Crystal  Space group  Method  Result  measured
thallium tantalum sulfide (TlTaS<sub>3</sub>)  Pnma  SCAN  a-axis length 9.323 Å; lattice parameter b 3.504 Å; cell parameter along the c axis 14.438 Å  a = 9.228, b = 3.503, c = 14.209 Å (diffraction, on the paper's own axes)
K2Si4O9  P63/m  PBE+D3  a-axis length 6.629 Å; cell parameter along the c axis 9.586 Å  a = 6.612, c = 9.51 Å (diffraction)
Ba2CuTeO6  C2/m  rVV10  a-axis length 10.501 Å; lattice parameter b 5.767 Å; cell parameter along the c axis 10.278 Å; angle β between lattice vectors a and c 106.85 °  -
LiNb3O8  P21/c  BLYP  a-axis length 7.697 Å; lattice parameter b 5.110 Å; cell parameter along the c axis 15.665 Å; angle β between lattice vectors a and c 106.40 °  a = 7.459, b = 5.034, c = 15.27 Å (crystal structure determination, on the paper's own axes)